Calculated properties

At the PBE+D3(BJ) level, monoclinic zirconium tetrachloride [#13] (remark: doubtful) shows an effective mass of electrons of 3.17 m_e. At the MACE-MPA-0 (machine-learned potential) level, tetragonal HfNbO4 [#119] shows an elastic constant C44 of 30.55 GPa, a ν_VRH of 0.365, a polycrystalline P-wave velocity of 5.358 km s⁻¹, a transverse acoustic velocity vT in polycrystalline form of 2.474 km s⁻¹ and a θD from the mean sound velocity of 346.1 K. At the DFT-PBE level, tetragonal In3PAs2 [#119] (remark: without LO-TO splitting) shows a highest Γ-point phonon frequency of 288 cm^-1. At the DFT (LDA) level, trigonal Al2CS [#156] shows a wavenumber of the lowest-lying optical phonon at the Brillouin zone centre (negative if imaginary) of 145.8 cm^-1, an average ε∞ of 7.198, a directionally averaged long-wavelength refractive index of 2.683 and an optical birefringence (extraordinary minus ordinary) of 0.203. According to DFT (LDA), hexagonal Ta3MoTe8 [#187] (remark: doubtful) has an electronic DOS in a window of about ±0.4 eV centered on the Fermi energy of 0.594 states/eV per atom. According to rev-vdW-DF2, monoclinic Sn2OH2 [#12] (under biaxial strain of -1.5% in the (010) plane) (remark: doubtful: the gap is so narrow that the bands may be inverted) has an effective mass of electrons of 0.26 m_e. According to DFT-PBEsol, trigonal Ga3Sb2As [#156] (+1.5% biaxial strain in (0001), no Poisson relaxation) has an electronic DOS in a window of about ±0.2 eV centered on the Fermi energy of 0.038 states/eV per atom, an energy difference ΔE with respect to the unstrained lattice of 4.751 meV per atom and a direction-averaged in-plane stress σip (positive for tension) of 1.954 GPa. At the DFT-PBE level, monoclinic tungsten triselenide [#14] shows an effective mass of electrons of 0.69 m_e. According to PBE+D3(BJ), γ-indium monoselenide [#160] (under uniaxial strain of -1.6% in the [11-20] direction) has a hole effective mass mh* harmonically averaged over directions of 0.128 m_e, an energy difference ΔE with respect to the unstrained lattice of 1.291 meV per atom and a uniaxial stress (+ tensile, − compressive) of -0.891 GPa. Measurements on unstrained InSe (gamma-rhombohedral, R3m) find a hole mass of 0.17 m_e (along c, quoted measured value from earlier work). At the LAK level, tetragonal CaMnFeBi2 [#119] shows a net magnetic moment μ of 1.26 μB/atom. At the DFT-PBE level, Co3Pd5Ni2 [P3m1] shows a net magnetic moment μ of 0.84 μB/atom. According to DFT (LDA), tetragonal ordered Mg0.5Zn0.5SnO2 [#129] (at 1 gigapascals) has a calculated lowest direct bandgap of 1.506 eV. According to PBE+D4, trigonal ordered In0.25Al0.75N [#156] (at 6 gigapascals) has a hole effective mass mh* harmonically averaged over directions of 0.730 m_e. At the optB86b-vdW level, hexagonal zirconium monotelluride [#187] (remark: doubtful) shows an electronic DOS in a window of about ±0.2 eV centered on the Fermi energy of 0.138 states/eV per atom. According to PBE+U, trigonal LiLaV3O8 [#143] has a net magnetic moment μ of 0.23 μB/atom. At the GFN1-xTB (tight binding) level, rhombohedral SnSi4CGe4 [#160] shows an electronic DOS in a window of about ±0.2 eV centered on the Fermi energy of 0.142 states/eV per atom.